{"compound": "Sb₂Se₂Te", "system": "neutral Se vacancy (V_Se) in a sheet, 35-atom cell", "method": "HSE06@PBE", "ionization energy [eV]": 5.09}
{"compound": "gallium aluminum oxide (GaAlO₃)", "space_group": "No. 161", "system": "(112̄0)-oriented surface, 9.7 Å film", "method": "PBE+D3(BJ)", "ionization energy [eV]": 6.99}
{"compound": "orthorhombic zinc germanium nitride", "space_group": "No. 33", "method": "PET-MAD-S 1.6+D3(BJ) (machine-learned potential)", "volume [Å³ per atom]": 11.2, "expt.": "volume 11.40 Å³/atom (diffraction)"}
{"compound": "CaC2-I", "space_group": "I4/mmm", "system": "(110) surface, 16.2 Å film", "method": "PBEsol+D3", "E_vac − E_CBM [eV]": 3.63}
{"compound": "LiPd₂Sn intermetallic", "system": "film with its surfaces parallel to the (110) planes, about 9 Å thick", "method": "GGA-PBE", "work function [eV]": 4.25}
{"compound": "titanium niobium aluminum carbide (TiNbAlC)", "space_group": "No. 187", "system": "(112̄0)-oriented surface, 7.7 Å film", "method": "LDA", "DOS within ~0.2 eV of E_F [states/eV per atom]": 0.590}
{"compound": "AlCu", "space_group": "P-6m2", "system": "neutral Cu vacancy, 36-atom cell, Cu-rich", "method": "vdW-DF-C09", "remark": "doubtful: it includes the strain energy of another functional's geometry", "formation energy [eV]": 0.77}
{"compound": "half-Heusler ScNiSb", "space_group": "F-43m", "system": "(110) surface, 10.7 Å film", "method": "LDA", "E_vac − E_CBM [eV]": 3.80}
{"compound": "HfZrO4", "space_group": "Pc", "system": "N substituting for O (site 2 of 4), 6.25% N", "method": "r²SCAN", "a [Å]": 5.129, "b [Å]": 5.219, "c [Å]": 5.299, "mean distance between the dopant and its 4 nearest neighbours [Å]": 2.242, "per-atom volume change ΔV/V_0 [%]": 0.639}
{"compound": "TiMoN2", "space_group": "P-3m1", "system": "(10-10) surface, 9.8 Å film", "method": "r²SCAN+SOC", "remark": "doubtful: it includes the strain energy of another functional's geometry", "surface energy σ [J/m²]": 2.07}
{"compound": "Ga2S2Te", "space_group": "I41md", "system": "neutral S vacancy, 30-atom cell, from the pure elements", "method": "GGA-PBEsol", "formation energy [eV]": 2.10}
{"compound": "SnGe3", "space_group": "P-4m2", "method": "GGA-PBE", "DOS within ~0.4 eV of E_F [states/eV per atom]": 0.089, "ΔE_mix vs. Fd3̄m Ge and Fd3̄m Sn [meV/atom]": 41.14}